According to r2SCAN, La2VN3 (C2/c) has a resistivity × MFP, worst axis of 111 ×10⁻¹⁶ Ω m².

At the r2SCAN level, Pd6GeBi (P4/mmm) shows an imaginary part of the interband dielectric function at 0.5 eV of 34, an imaginary part of the interband dielectric function at 0.75 eV of 26, an imaginary part of the interband dielectric function at 1 eV of 29, an imaginary part of the interband dielectric function at 1.25 eV of 34, an imaginary part of the interband dielectric function at 1.5 eV of 45 and an imaginary part of the interband dielectric function at 2 eV of 37.

According to r2SCAN+rVV10, C$_{12}$H$_{8}$CuIN$_{4}$ (P$\bar{1}$) has a volume of 12 Å^3/atom.

According to r2SCAN, Y$_{6}$RhPt$_{5}$ (Immm) has an imaginary part of the interband dielectric function at 3 eV of 5.1 and an imaginary part of the interband dielectric function at 5 eV of 13.

According to r2SCAN, BaYPd2In4 (Amm2) has a density of states at the Fermi level of 0.43 per eV per atom.

At the r2SCAN+rVV10 level, C$_{16}$H$_{20}$Cl$_{2}$FeMnN$_{6}$O$_{2}$ (P$\bar{1}$) shows a ⟨μ$_{spin}$(Mn)⟩ including induced moments of 5 Bohr magnetons.

According to r2SCAN+U shifted to the HSE06 gap, BaFe(PO4)(OH) (P212121) has a zero-frequency electronic refractive index of 1.75, an electronic contribution to the dielectric constant of 3.07, a n at 589 nm of 1.77, a long-wavelength birefringence of 0.007, a birefringence (λ = 589 nm) of 0.008 and an Abbe no. of 52.

According to r2SCAN, FrTl$_{5}$F$_{6}$ (C2/m) has a m$_{e}$* at 7° from the (100) plane normal of 0.42 mₑ, a m$_{e}$* (7° from [001]) of 1.1 mₑ and an electron mass parallel to the b-axis of 1.2 mₑ.

At the r2SCAN level, LaMgCuIn (F$\bar{4}$3m) shows an average imaginary part of the interband relative permittivity (800–2500 nm) of 21.

At the r2SCAN level, Co$_{2}$Ni$_{5}$Pd (Immm) shows a formation energy per atom of 0.1 eV/atom.

According to r2SCAN, Sc$_{2}$Pd$_{8}$P (Immm) has a per-atom electron population of the occupied Sc(3d) states of 1.7, a normalized first moment of the occupied Sc 3d projected density of states about E$_{F}$ of -2.65 eV, a per-atom electron population of the occupied Pd(4d) states of 9.3, a normalized first moment of the occupied Pd 4d projected density of states about E$_{F}$ of -3.07 eV, a per-atom electron population of the occupied P(3p) states of 3.5 and a normalized first moment of the occupied P 3p projected density of states about E$_{F}$ of -5.02 eV.

At the r2SCAN level, AgO (P21/c) shows a r2SCAN band gap without spin-orbit coupling of 0.16 eV. In experiments on it, the band gap is 1.1 eV (upper end of a quoted experimental range).